Simulation summary

When TaVW4(110) surface (space group P4/mmm, #123) (4.4 Å slab) is calculated with HSE06, the calculated energy band gap is 0.00 eV.
When a mercury-on-boron substitution (HgB) in RbZn2BO3Cl2 (space group R32, #155) (1/4 substitution) is calculated with r2SCAN, the total magnetic moment per cell is 1 Bohr magnetons and the maximum local spin moment is 0.510 Bohr magnetons.
When a neutral native gallium interstitial (Ga_i) in Ga6NAs4Sb (space group Cm, #8) (36 atoms per supercell) is calculated with r2SCAN, the average DOS within approximately ±0.4 eV of the Fermi level is 0.131 states/eV per atom.
We ran HSE06 on a neutral vacant calcium site (VCa) in Ca2ScAg3 (space group P4/mmm, #123) (24 atoms per supercell) and found that its average DOS within approximately ±0.4 eV of the Fermi level is 0.570 states/eV per atom.
When Nb6CN2 (space group P-31m, #162) is calculated with PET-OMat-S (machine-learned potential), the formation energy is -0.74 eV atom⁻¹.
When Ba3SrCa2(110) surface (space group P4/mmm, #123) (9.9 Å slab) is calculated with WC, the work function Φ is 1.07 eV.
We ran r2SCAN on a neutral vacant indium site (VIn) in AgAu2InSb2 (space group P-4m2, #115) (24-atom simulation cell, with respect to the elemental phases) and found that its ΔEf is 0.15 eV.
We ran r²SCAN+SOC on a neutral vacant tin site (VSn) in Ti6PtSn (space group Pm-3, #200) (32-atom simulation cell, with respect to the elemental phases) and found that its ΔEf is 4.22 eV.
We ran SCAN on YScTaNbO8 (space group P2, #3) and found that its me* is 2.29 m0.
When a neutral vacant nitrogen site (VN) (site 2 of 2) in Hf8C3N3S2 (space group P-3m1, #164) (48-atom simulation cell, with respect to the elemental phases) is calculated with mBEEF (remark: doubtful: it includes the strain energy of another functional's geometry), the ΔEf is 3.42 eV.
We ran LDA on SnGe2Se2Te (space group Cmc21, #36) and found that its hole effective mass mh* harmonically averaged over directions is 0.131 m0.
When the (100) surface of In3PAs2 (space group Imm2) (8.5 Å film) is calculated with HSE06, the electron affinity (EA) is 3.73 eV.
When C15 CaRh2 is calculated with r2SCAN, the lattice parameter along the a axis is 7.514 Å. In experiments on it, a = 7.525 Å (C15).
When RbKCuAs (space group P21/m) is calculated with r2SCAN, the calculated largest energy gap near the Fermi level is 1.338 eV and the calculated gap between the highest occupied and lowest unoccupied levels is 1.338 eV.
We ran vdW-DF2 on a chlorine-on-sulfur substitution (ClS) in BaLa2S4 (space group I-42d, #122) (1/16 substitution) (remark: doubtful: it includes the strain energy of another functional's geometry) and found that its energy of substitution is 0.52 eV.
We ran rMS-RPBEl on a slab cut parallel to the (010) plane of Hf2ZrIn3 (thickness ≈ 13 Å, indexed as {110} in the underlying tetragonal cell, Sn substituted for the outermost In) and found that its work function Φ is 3.57 eV.
When a zinc-on-silicon substitution (ZnSi) (10-fold site) in W3Si4 (space group I4/mmm, #139) (Zn doping level: 5%) is calculated with PBEsol, the average DOS within approximately ±0.4 eV of the Fermi level is 0.258 states/eV per atom.
When a neutral vacant tantalum site (VTa) in TaIr5 (space group Cmmm, #65) (36 atoms per supercell) is calculated with r2SCAN, the average outward relaxation of the first-neighbor shell around the defect is -0.007 Å and the maximum host-atom displacement is 0.069 Å.
When FrTlCl3(110) surface (space group Fm-3m, #225) (15.6 Å slab) is calculated with HISS, the calculated energy band gap is 2.56 eV.
We ran GAM on Ba2Ag5BiS6 (space group C2/m, #12) and found that its calculated largest energy gap near the Fermi level is 1.600 eV and its calculated gap between the highest occupied and lowest unoccupied levels is 1.600 eV.
We ran HSE06 on LaTaN2O (space group P21/m) and found that its calculated largest energy gap near the Fermi level is 3.380 eV and its calculated gap between the highest occupied and lowest unoccupied levels is 3.380 eV. In the lab, LaTaN2O (perovskite) shows an optical gap of 2.0 eV (powder, 298 K, diffuse reflectance onset).
We ran AM05 on Ag4Cu(001) surface (space group P4/nmm, #129) (19.1 Å slab) (remark: doubtful: it includes the strain energy of another functional's geometry) and found that its surface energy γ is 1.13 J m⁻².
When LuYO4(010) surface (space group Cm, #8) (5.4 Å slab) is calculated with r2SCAN, the electron affinity (EA) is 1.29 eV.
We ran PBEsol on FeCoSi (space group Pnma, #62) and found that its lattice parameter along the a axis is 4.799 Å, its b-axis lattice constant is 3.715 Å and its c lattice constant is 7.032 Å. When it is measured, a = 4.942, b = 3.776, c = 7.172 Å (powder, Guinier X-ray diffraction, on the paper's own axes).